Crystal	Symmetry	Case	observed	Method	Remark	Vacuum work function [eV]
tetragonal CrTiCN(110)	P4/mmm, tetragonal	t_film = 8.3 Å	-	PBE	doubtful	3.5
hcp lutetium(0001)	-	t_film = 10.7 Å	Lu (P63/mmc): work function = 3.3 eV (experimental value quoted from Michaelson's 1977 compilation)	PBE	-	2.7
TiNbGe4	F222	(110) surface, 6.5 Å film	-	PBEsol	-	4.4
orthorhombic PtNiGeSi(010)	Pmc21, orthorhombic	t_film = 17.7 Å	-	PBE	-	4.5
cubic chromium metal(001)	Im-3m, cubic	t_film = 8.5 Å	Cr (bcc, Im-3m): work function = 4.6 eV	LDA	doubtful	4.0
MoSTe	R3m	sheet, 2 layers	-	r2SCAN	doubtful	6.0
bismuth arsenide	-	(100) thin film, around 11 angstroms thick, outermost arsenic swapped out for phosphorus	-	PBEsol	-	4.5
Nb2SSe3	-	atomically thin sheet	-	PBEsol	doubtful	5.7
rhombohedral TiVC2(10-10)	R-3m, rhombohedral	t_film = 3.5 Å	-	PBE	-	3.8
WRh3	P63/mmc	(0001) surface, 10.8 Å film	-	r2SCAN	-	5.2
L12 Ni3Fe	Pm-3m	(111) surface, 10.2 Å film	-	revPBE	-	4.9
trigonal LiCuSn2(11-20)	P-3m1, trigonal	t_film = 8.5 Å	-	PBE	-	4.0